DFT results

yttrium chromite in Pnma, -1% biaxial strain in the (001) plane | MACE-MPA-0 (machine-learned potential) (remark: not the ground state) | total energy per atom referenced to zero strain: 2.310 meV atom⁻¹ | average in-plane stress (tensile positive): -3.259 GPa
ordered W₀.₅Mo₀.₅S₂, free-standing 2D crystal, +1.5% biaxial strain in its plane | DFT-LDA | mean nearest-neighbour (NN) spacing: 2.394 Å | distance between the outermost atomic planes: 3.086 Å | minimum first-shell distance around S: 2.391 Å | distance from sulfur to the furthest atom in its first coordination sphere: 2.399 Å
MnFeOS in Pm | MACE-MPA-0 (machine-learned potential) | bulk elastic modulus: 81 GPa
Zn₃PSb in Pmm2, +1.2% biaxial strain in the (001) plane | MACE-MPA-0 (machine-learned potential) | total energy per atom referenced to zero strain: 0.911 meV atom⁻¹ | average in-plane stress (tensile positive): 0.542 GPa
CuPt-ordered InGaAs2 in R3m, -0.5% biaxial strain in the (0001) plane | PBE+SOC (remark: doubtful: so small a gap may close between the k-points) | computed bandgap energy: 0.04 eV [lab value: unstrained Ga0.5In0.5As (alloy, F-43m): band gap 0.81 eV]
α-gallium(III) nitride, +2% biaxial strain in the (0001) plane | Stillinger-Weber (force field) (remark: without LO-TO splitting) | highest Γ-point phonon frequency: 847 cm-1 [lab value: unstrained GaN (P63mc): highest zone-centre phonon 692 cm⁻¹ (300 K, inelastic x-ray scattering)]
ordered PdGe₀.₅Si₀.₅ in P4mm, +0.75% shear strain between [110] and [001] | SevenNet-0 (machine-learned potential) | total energy per atom referenced to zero strain: -0.018 meV atom⁻¹ | shearing stress (τ): 0.032 GPa
ordered In₀.₂₅Al₀.₇₅As in P4̄3m | GGA-PBE | electron effective mass: 0.09 m_0
ordered Ga₀.₂Al₀.₈As in R3m | DFT-LDA | volume: 22.3 A^3/atom
zinc thiogallate in I4̄2m | GGA-PBEsol (remark: doubtful) | mean nearest-neighbour (NN) spacing: 2.294 Å | shortest interatomic distance involving Ga: 2.290 Å
spinel ZnCo₂S₄, +1% uniaxial strain along [001] | GGA-PBEsol (remark: doubtful: the k-points may have missed a band edge, or a crossing of bands) | computed bandgap energy: 0.53 eV
Al₇PAs₆ in R3 | PET-MAD-S 1.6 (machine-learned potential) | ΔHf: -0.63 eV/atom
face-centered cubic platinum | GGA-PBE | volume: 15.6 A^3/atom [lab value: volume 15.08 Å³/atom (diffraction)]
ScIn₂Ga₃N₆ in P31m | MACE-MPA-0 (machine-learned potential) (remark: without LO-TO splitting) | highest Γ-point phonon frequency: 641 cm-1
Fe₃PtPd₄Ni₄ in Pmm2, +1.5% shear strain between [100] and [010] | GGA-PBE | mean nearest-neighbour (NN) spacing: 2.577 Å | minimum first-shell distance around Pd: 2.632 Å | distance from palladium to the furthest atom in its first coordination sphere: 2.786 Å
ordered Ga₁.₅Al₀.₅O₃ in Cm, +1.6% uniaxial strain along [010], other dimensions held | GGA-PBE | total energy per atom referenced to zero strain: 2.428 meV atom⁻¹ | σ (uniaxial, tension positive): 4.943 GPa